crystal  symmetry  system  measured  theory  remark  result
MgNiTi2O6  R3  -1% biaxial strain in the (0001) plane  -  HSE  -  calculated band gap 4.3 eV
ordered MgS0.5Te0.5  R3m  -  -  PBE0@PBE  -  calculated minimum vertical band gap 2.931 eV
wolframite NiWO4  -  +2.4% strain applied along the [100] axis  unstrained NiWO4 (P2/c): volume 10.65 Å³/atom (diffraction)  CHGNet 0.3.0 (machine-learned potential)  -  volume per atom 11 Å³/atom
CoAg  P63/mmc  spins alternating (11-20) planes  -  GGA-PBE  -  crystallographic density Dx 9.519 g cm⁻³; mean NN distance 2.658 Å
ordered CuIn0.5Ga0.5O2  P-6m2  -0.75% strain applied along the [0001] axis  -  r²SCAN+D4  -  volume per atom 12 Å³/atom
TiCoBi  F-43m  same cell size and shape as ZrCoBi  -  GGA-PBEsol  -  largest atomic spin magnetic moment 0.000 Bohr magnetons
ordered InGa0.5Al0.5O3  P-6m2  -  -  r²SCAN  -  bulk modulus 203 GPa
Nb3VC2  P3m1  -  -  r²SCAN+D3(BJ)  -  calculated band gap 0.0 eV
TiFe3Ge8  C222  -  -  SevenNet-0 (machine-learned potential)  -  frequency of the lowest Γ-point optical mode (negative values denote imaginary frequencies) -82.94 cm-1
Cd6MgSeTe6  Cm  -  -  r²SCAN  -  calculated minimum vertical band gap 1.263 eV
wurtzite MgTe  -  -  -  LDA  -  hole effective mass mh* harmonically averaged over directions 0.429 mₑ
Ti3Mn3Sn2  P-6m2  -0.5% strain applied along the [0001] axis  -  GGA-PBE  doubtful  volume per atom 16 Å³/atom
MoTiSe3Te  P21/m  -1% strain applied along the [100] axis  -  rev-vdW-DF2  -  volume per atom 22 Å³/atom
MnZn3  Cmmm  on the lattice of MnCu3  unstrained MnZn3 (α): ordered moment 2.5 μB (for Mn, neutron diffraction)  PW91  -  average DOS within approximately ±0.2 eV of the Fermi level 0.586 states/eV per atom; average electron speed at the Fermi level 3.640 10⁵ m/s; spin polarization near the Fermi level -13.48 %; largest atomic spin magnetic moment 2.124 Bohr magnetons
ordered PbS0.5Se0.5  P-4m2  -  -  GGA-PBE  -  electron effective mass 0.44 mₑ
ordered In0.75Ga0.25Te0.5Se0.5  P3m1  under biaxial strain of +2.4% in the (0001) plane  -  r²SCAN+D3(BJ)  -  calculated minimum vertical band gap 0.458 eV
WSeTe  -  2D slab, ε_biax = +2.4% in plane  -  PET-MAD-S 1.6 (machine-learned potential)  -  energy relative to the unstrained structure 12.32 meV atom⁻¹; average in-plane stress (tensile positive) 2.343 N/m
ordered Sn0.5Ge2.5C  P3m1  -  -  rev-vdW-DF2  -  cell length a 3.504 Å; c 27.66 Å; crystallographic density Dx 5.713 g cm⁻³; mean NN distance 2.195 Å
CdMnSSe  Cm  +1.2% shear deformation between [010] and [001]  -  WC  -  calculated band gap 0.8 eV
Sn3HfO8  P2  -  -  MACE-MPA-0 (machine-learned potential)  -  formation energy per atom -2.3 eV per atom
ordered HgS0.25Te0.75  Pmm2  -  -  Stillinger-Weber (force field)  without LO-TO splitting  highest optical phonon frequency at Γ 327 cm-1
Sc4Ga3AlN8  P-4  -  -  GGA-PBE  -  volume per atom 13 Å³/atom
Al6Se5S  -  sheet, +1% biaxial strain in its plane  -  HSEsol  -  calculated minimum vertical band gap 2.717 eV
HfZrTiSiO8  P2  under biaxial strain of -1% in the (100) plane  -  GGA-PBEsol  -  calculated band gap 2.7 eV
Sc2InN3  C2/m  +3.6% shear deformation between [010] and [001]  -  PET-OMat-S (machine-learned potential)  -  energy relative to the unstrained structure 5.630 meV atom⁻¹; shear stress σs 4.109 GPa
InGaNAs  P3m1  +2.4% strain applied along the [1-100] axis  -  AM05  -  calculated band gap 0.0 eV
TaRuAlCo  Pmmm  -  -  r²SCAN  doubtful: it includes the strain energy of another functional's geometry  formation energy per atom -0.5 eV per atom
InN  F-43m  -  InN (P63mc): volume 15.39 Å³/atom (diffraction)  r²SCAN  -  volume per atom 16 Å³/atom
Pt3Se4S2  R3  -2% biaxial strain in the (0001) plane  -  PBE+D3(BJ)  -  energy relative to the unstrained structure 9.610 meV atom⁻¹; mean in-plane stress σ∥ (positive = tensile) -4.086 GPa
NiCu3  R-3m  under biaxial strain of +1% in the (0001) plane  -  MEAM (force field)  -  volume per atom 12 Å³/atom
MgZnO2  P3m1  +1.5% uniaxial strain along [0001], other dimensions held  -  PET-OMat-S (machine-learned potential)  -  energy relative to the unstrained structure 1.487 meV atom⁻¹; uniaxial stress (+ tensile, − compressive) 2.596 GPa
HfSiO4  P2  -  -  GGA-PBEsol  -  electron effective mass 0.61 mₑ